Crystal	Symmetry	Case	Functional	Remark	Result	expt.
ErZrCo2	P4/mmm	-	HSE06	-	volume 18.1 Å^3/atom	-
HgKRbSb	P-3m1	-	PBEsol	-	density of states N(E) averaged over approximately E_F ± 0.2 eV 0.632 states/eV per atom; energy difference ΔE with respect to the P-6m2 phase -3.64 meV/atom	-
Fe4HgTa	F-43m	at the lattice parameters of TaFe4Zn	r2SCAN	-	B_0 222 GPa	-
Ag2Al2La	I4/mmm	-	PET-MAD-S 1.6 (machine-learned potential)	doubtful: it relaxed to a cell whose proportions differ from the given one's by over 8%	Hill-averaged shear modulus G_H 27.01 GPa; Young's modulus (Voigt–Reuss–Hill average) 72.43 GPa; elastic stiffness coefficient c11 103.9 GPa; elastic stiffness coefficient c12 51.15 GPa; elastic stiffness coefficient c13 70.11 GPa; elastic stiffness coefficient c33 93.55 GPa	-
CoMn	P3m1	-	optB88-vdW	-	density of states N(E) averaged over approximately E_F ± 0.2 eV 1.475 states/eV per atom; average band velocity magnitude at E_F 2.365 10⁵ m/s; spin polarisation of the electronic states near the Fermi level -1.02 %; maximum local spin moment 1.017 μB	-
Ag2CdGeS4	Pmn2_1	-	PBEsol	-	formation energy -0.35 eV atom⁻¹	-
Mg4Ag2Au4InHg	P2/m	-	LDA	doubtful: it includes the strain energy of another functional's geometry	formation energy -0.44 eV atom⁻¹	-
NbPt	R-3m	-	rSCAN	doubtful: it includes the strain energy of another functional's geometry	energy difference ΔE with respect to the Pmma phase 305.1 meV/atom	-
Cr10W	C2/m	-	PBEsol	-	volume 11.6 Å^3/atom	-
BaBrS	C2/m	-	GLLB-SC	-	directional harmonic mean hole mass ⟨1/m_h*⟩⁻¹ 2.858 mₑ	-
chalcopyrite P2SnZn	I-42d	-	GLLB-SC	-	theoretical VBM–CBM gap 1.65 eV	band gap = 1.66 eV (chalcopyrite, at Γ)
Co2NiIn	P4/mmm	-	PBEsol	-	magnetic moment 0.74 μB per atom	-
TiSSe	C2	C2 order	PBEsol	-	volume 25.5 Å^3/atom	-
NaHSe	P21/m	+0.75% shear strain between [001] and [010]	PET-OMAD-S (machine-learned potential)	-	ΔE vs. the undeformed cell 0.025 meV/atom; tangential stress 0.015 GPa	-
ordered Ta0.5Nb0.5Rh3	P4/mmm	-3% biaxial strain parallel to (001)	AM05	-	theoretical VBM–CBM gap 0.00 eV	-
Au2BiSn	P-6m2	P-6m2 ordered phase, 50% dissimilar pairs	r2SCAN	-	mass per unit volume 12.25 g/cm³; average nearest-neighbour interatomic distance 2.863 Å; lattice constant a 4.478 Å; lattice parameter c 22.54 Å	-
CrV5W2	I4/mmm	-	PBEsol+DMFT	-	maximum PM-phase persistent d-shell moment 0.351 μB; largest instantaneous d-shell magnetic moment 2.032 μB; quasi-particle mass in units of the bare band mass 1.244	-
CuAu-ordered InGaP2	P-4m2	-2.4% biaxial strain in the (001) plane	PBEsol	-	softest optical mode frequency at q = 0 (negative if unstable) 74.37 cm⁻¹	-
BaIrPtO6	P312	+1% biaxial strain in the (0001) plane	PBEsol	-	magnetic moment 0.15 μB per atom	-
BaO6PbTi2	Amm2	+0.8% uniaxial deformation along [010]	r2SCAN	-	lattice constant a 7.855 Å; unit-cell parameter b 5.707 Å; lattice parameter c 5.731 Å; mass per unit volume 6.932 g/cm³; average nearest-neighbour interatomic distance 2.031 Å; shortest O–neighbor distance in the first coordination shell 1.856 Å	-
1T-TiSe2	P-3m1	+1.5% uniaxial strain along [11-20]	rev-vdW-DF2	-	theoretical VBM–CBM gap 0.00 eV	unstrained TiSe2 (1T, normal (undistorted) phase, P-3m1): band gap = 0.08 eV (single crystal, ARPES)
CoIn2Si2	C2/m	-	PBEsol	-	density of states N(E) averaged over approximately E_F ± 0.2 eV 0.472 states/eV per atom	-
HfMoO8TiZr	P222	-0.8% uniaxial deformation along [010]	r2SCAN	-	maximum local spin moment 1.194 μB; ΔE vs. the undeformed cell 0.662 meV/atom; uniaxial stress (tension positive) -2.552 GPa	-
HfNb6C2N5	Imm2	at 4 GPa	HSE06	-	density of states N(E) averaged over approximately E_F ± 0.4 eV 0.335 states/eV per atom	-